Ba6Ru3O12Cl2 (P-3m1): calculated and measured properties

### Volume
| source | value | notes |
|---|---|---|
| lab | 18.99 Å³/atom | diffraction |
| r²SCAN | 19.26 Å³/atom | calculated |